Crystal & Space group & System & Theory & Result & measured \\
\hline
Al7P4Sb3 & R3 & -1% biaxial strain in the (11-20) plane & GGA-PBEsol & hole effective mass (harmonic mean over directions) 0.321 m₀; strain-induced change in total energy 2.115 meV per atom; mean in-plane stress σ$_∥$ (positive = tensile) -1.396 GPa & - \\
ZnSnO$_2$ & Pmmn, no. 59 & - & revTPSS & computed electronic band gap 0.6 eV & - \\
Co$_8$Pt & I4/mmm, no. 139 & - & MACE-MPA-0 (machine-learned potential) & Hill shear modulus 110.8 GPa; VRH-averaged elastic modulus E 282.4 GPa; elastic stiffness c11 378.6 GPa; elastic stiffness c12 93.95 GPa; elastic stiffness c13 157.8 GPa; elastic stiffness c33 306.6 GPa & - \\
RuAg$_2$O$_2$F$_4$ & C2/m, no. 12 & -3% biaxial strain in the (010) plane, other dimensions held & GGA-PBEsol & strain-induced change in total energy 3.330 meV per atom; mean in-plane stress σ$_∥$ (positive = tensile) -0.706 GPa & - \\
brownmillerite-type Ca$_2$Al$_2$O$_5$ & - & - & HSE & cell length a 14.38 Å; lattice parameter b 5.414 Å; c-axis lattice parameter 5.235 Å; density ρ 3.490 g/cc; mean nearest-neighbour (NN) spacing 1.924 Å; minimum distance from O to its nearest neighbors 1.747 Å & a = 14.469 Å (powder, Rietveld refinement, on the paper's own axes), density = 3480 kg/m³ (orthorhombic, prepared at 2500 MPa, X-ray density) \\
Ca$_3$ZnO & Pm-3m, no. 221 & +2% biaxial strain in the (110) plane & HISS & computed electronic band gap 0.0 eV & - \\
Rb$_2$IrBr$_5$ & P4/mmm, no. 123 & - & MACE-MPA-0 (machine-learned potential) & lowest optical-branch frequency at the BZ center (negative for an imaginary mode) -40.02 cm^-1 & - \\
AlGaNAs & Pmm2, no. 25 & Pmm2 order with 44% unlike pairs & PET-OMAD-S (machine-learned potential) & volume 16 Å³/atom & - \\